Calculated properties

TlNi2GeVO7 (space group R-3) by r2SCAN+U → magnetic moment 0.00 μ_B/atom
BeAl₂GeAs₄ (space group I4̄2m, No. 121), (102)-oriented surface by DFT-r2SCAN → surface energy per unit area 0.88 J/m2
TlPr4Te3 (space group I4/mmm) by r2SCAN+rVV10 → enthalpy of formation -1.47 eV atom⁻¹
ramsdellite TiO₂ (space group Pnma, No. 62), (110)-oriented surface, on: cation by r2SCAN+U → adsorption energy for NH₃ bound to a cationic metal or metalloid centre -1.58 eV
RuB (space group P6̄m2, No. 187), (213̄0)-oriented surface by DFT-r2SCAN → surface energy per unit area 3.11 J/m2
Sc₉Al₄N₆ (space group Cmcm, No. 63) by DFT-r2SCAN → density 3.66 g/cc, energy above the convex hull of competing phases 96 meV atom⁻¹, cohesive energy per atom 5.65 eV atom⁻¹, electronic DOS g(EF) 0.26 per eV per atom
In2V3Cl8 (space group C2/m) by r2SCAN+rVV10 → volume per atom 24.5 Å³/atom
Cu₃PSe₄ (space group I4̄2m, No. 121) by DFT-HSE06 → calculated minimum vertical gap between the valence and conduction bands 1.00 eV, calculated Eg^SOC 0.88 eV [measured: Cu3PSe4 (Pmn21): band gap 1.35 eV (optical band gap), band gap 1.4 eV (powder, 295 K, diffuse reflectance)]
La₅Ge₃ (space group P6₃/mcm, No. 193), face: (0 0 1) by a learned potential, on slabs that it relaxed and DFT didn't → mean surface energy γ of the equilibrium morphology (slabs relaxed by ML force field, not by DFT) 1.07 J/m2, surface area share of the dominant form in the equilibrium morphology (slabs relaxed by ML potential, not DFT) 23 %, Wulff shape flatness (MLIP-relaxed slabs, no DFT relaxation) 1.2, Wulff shape elongation (MLIP-relaxed slabs, no DFT relaxation) 1, Wulff particle sphericity Ψ (surface slabs relaxed by a machine-learning force field, not DFT) 0.98, proportion of the equilibrium habit covered by {001} faces, based on MLP-relaxed slabs without DFT re-relaxation 2 %
PdPt₁₇S₃₆ (space group P2/m, No. 10) by HSE06+D3 → density 8.24 g/cc, energy above the convex hull of competing phases 8 meV atom⁻¹
AgWO₃ (space group Pm3̄m, No. 221), (210)-oriented surface by DFT-r2SCAN → surface energy per unit area 1.01 J/m2
Zr12CdTlC6Te4 (space group P3) by DFT-r2SCAN → volume per atom 18.3 Å³/atom
CsPd₂Rh₂O₈ (space group P4₂/m, No. 84) by DFT-r2SCAN (remark: the magnetic order is undecided) → largest site-resolved magnetic moment 0.30 Bohr magnetons, magnetic polarization J 0.07 T, magnitude of the spin polarization at the Fermi level 95 %, FM stabilisation energy against the most favourable competing order 3 meV per magnetic atom
Ga2SbAs (space group I-42d), (110) surface by learned potential, on a structure that it relaxed and DFT didn't → ΔE_O* (MLFF energy and relaxation, not DFT-relaxed) 0.71 eV, ΔE_S* (MLFF energy and relaxation, not DFT-relaxed) -0.41 eV, MLIP-predicted adsorption energy difference (O minus S) at the MLIP-optimized geometry without DFT reoptimization 1.12 eV
Pd₅CuAu₃In (space group C2/m, No. 12), (221)-oriented surface by DFT-r2SCAN → E_vac − EF 5.01 eV
CaO (space group P63/mmc), (11-24) surface by DFT-r2SCAN → surface energy per unit area 1.06 J/m2 [measured: CaO (Fm-3m): mean surface energy 1.31 J/m² (296 K, total surface energy, heat of solution)]
Ni₃RhSe₈ (space group R3̄, No. 148) by DFT-r2SCAN (remark: the magnetic order is undecided) → magnetic moment 0.08 μ_B/atom
PaTa₂ (space group I4/mmm, No. 139) by DFT-r2SCAN → magnetic moment 0.00 μ_B/atom
WSeS (space group Cm, No. 8) by DFT-r2SCAN → volume per atom 20.5 Å³/atom
LuAgCu3In3Si4S16 (space group P-4) by DFT-r2SCAN → magnetic moment 0.00 μ_B/atom
Mn₂ZnAl (space group P4/mmm, No. 123) by DFT-r2SCAN → volume per atom 13.8 Å³/atom
Sr16Zr7PoO32 (space group P-1) by r2SCAN0 → density 5.31 g/cc
CsC₇Te (space group R3̄, No. 148) by r2SCAN+rVV10 → magnetic moment 0.00 μ_B/atom
K₂Ba₃Hf₂O₅ClF₅ (space group P4/nmm, No. 129), (001)-oriented surface, against: CdTe by HSE06, as a correction to r2SCAN+rVV10 → IP (HSE06) 5.88 eV, HSE06 electron affinity 0.76 eV